## rhombohedral perovskite potassium niobate, (0001) in-plane biaxial strain of +2%
CHGNet 0.3.0 (machine-learned potential) results
V/N: 14 Å^3/atom
experiment: unstrained KNbO3 (P4mm): volume 12.98 Å³/atom (diffraction)

## WZ indium phosphide
MACE-MPA-0 (machine-learned potential) results
V/N: 27 Å^3/atom
experiment: InP (F-43m): volume 25.41 Å³/atom (diffraction)

## SnSi₇ [P3m1, No. 156], (0001) in-plane biaxial strain of -1%
DFT (PBEsol) results
V/N: 21 Å^3/atom

## Pd₄Pt [R-3m, No. 166], -1% [0001] uniaxial strain
PET-OMat-S (machine-learned potential) results
V/N: 15 Å^3/atom